compound & symmetry & method & atomic volume [Å^3/atom] & observed \\
\hline
LiNbO₃ & Pm3̄m & r²SCAN & 12.2 & LiNbO3 (R3c): volume = 10.62 Å³/atom (293 K, diffraction) \\
Heusler FeCo₂Si & - & MACE-MPA-0 (machine-learned potential) & 11.1 & - \\